Calculated properties

* Ni3Au (space group Fm-3m): r2SCAN+rVV10 magnetic moment 0.47 μB per atom; vs observed: Ni0.75Au0.25 (alloy, Fm-3m): saturation moment per atom = 0.32 μB (quenched solid solution, from saturation magnetisation extrapolated to 0 K)
* VHf2NbO8 (space group I-4): TPSS magnetic moment 0.17 μB per atom
* Mn3GaN (space group Pm-3m): DFT-HSE06 magnetic moment 1.84 μB per atom
* NiFe (space group P4mm): DFT-r2SCAN magnetic moment 1.78 μB per atom; vs observed: Fe0.5Ni0.5 (alloy, Fm-3m): saturation moment per atom = 1.56 μB (single crystal, 300 K, disordered, volume magnetization)
* beta-FeB: DFT-PBE magnetic moment 0.58 μB per atom; vs observed: saturation moment per atom = 0.549 μB (powder, magnetometry)
* ordered Cs0.5Li3.5FeO3 (space group C2/m): PBE+U magnetic moment 0.00 μB per atom
* MnFeNi6 (space group P4/mmm): RPBE magnetic moment 1.26 μB per atom
* TiVO4 (space group Cmmm): DFT-PBEsol magnetic moment 0.17 μB per atom
* D023 MnPd3, ↑↓↑↓ spin stacking of (110) planes: PW91 magnetic moment 0.00 μB per atom
* L12 PtNi3, in the MnNi3 lattice: DFT-PBE magnetic moment 0.57 μB per atom; vs observed: unstrained PtNi3 (Cu3Au type (L1_2), ordered, Pm-3m): saturation moment per atom = 0.38 μB (annealed, ordered; extrapolated to 0 K)
* Bi2RuFeO6 (space group R3), +2% biaxial strain in (0001), no Poisson relaxation: DFT-r2SCAN magnetic moment 0.60 μB per atom
* Hf3Cr2InGa5 (space group Pmmn): DFT-PBE magnetic moment 0.04 μB per atom
* Mn2SbPSe6 (space group R3), +2.4% biaxial strain in (0001), no Poisson relaxation: rVV10 magnetic moment 0.80 μB per atom
* L21 Ni2MnSn, +1.6% biaxial strain in (111), no Poisson relaxation: rSCAN magnetic moment 1.10 μB per atom; vs observed: unstrained Ni2MnSn (L21, Fm-3m): saturation moment per atom = 1.01 μB
* Ge2Fe2O5 (space group P-3m1): PBE+U magnetic moment 0.91 μB per atom
* NaBe3MnF9 (space group P-6c2): DFT-r2SCAN magnetic moment 0.36 μB per atom
* layered perovskite K2MnF4, uniaxial strain ε = +0.75% along [110]: DFT-PBEsol magnetic moment 0.00 μB per atom
* NiF2, two-dimensional (2D) nanosheet: DFT-HSE06 magnetic moment 0.67 μB per atom
* V2GeO4F2 (space group Pnma): r2SCAN+rVV10 magnetic moment 0.44 μB per atom
* RuFe5Pt2 (space group Cmmm), applied [100]–[010] shear of +2.25%: revPBE magnetic moment 1.80 μB per atom
* Cu3Au-type Pt3Ni: rSCAN (remark: doubtful) magnetic moment 0.43 μB per atom
* VHfSSe3 (space group P3m1), +2% strain along [11-20], no Poisson relaxation: PBE+D3(BJ) magnetic moment 0.17 μB per atom
* Fe2Ni (space group Fd-3m): DFT-PBEsol magnetic moment 1.54 μB per atom
* WVSe2Te2 (space group P-6m2): vdW-DF-C09 magnetic moment 0.15 μB per atom
* FeCoMn (space group P3m1): DFT-PBEsol (remark: doubtful) magnetic moment 0.07 μB per atom
* CuAlCr4S8 (space group F-43m), +1.5% biaxial strain in (001), no Poisson relaxation: PBE0 magnetic moment 0.86 μB per atom
* MnAl2O4 spinel, biaxial ε∥ = -1.6%, (001) plane: DFT-PBEsol magnetic moment 0.00 μB per atom
* CrH2 (space group Fm-3m): DFT-r2SCAN (remark: not the ground state) magnetic moment 1.08 μB per atom
* Co3Cu3Sn2 (space group Pmm2), uniaxial strain ε = +2.4% along [100]: DFT-PBE magnetic moment 0.40 μB per atom
* HgCr2S4 (space group Fd-3m): DFT-r2SCAN magnetic moment 0.86 μB per atom; vs observed: saturation moment per atom = 0.757 μB (spinel, 4 K)
* Ti4Cu5Ni (space group P4/mmm): DFT-PBE (remark: doubtful) magnetic moment 0.29 μB per atom
* Ni2Ti2N3F3 (space group R3), biaxial ε∥ = +2%, (0001) plane: DFT-PBE magnetic moment 0.40 μB per atom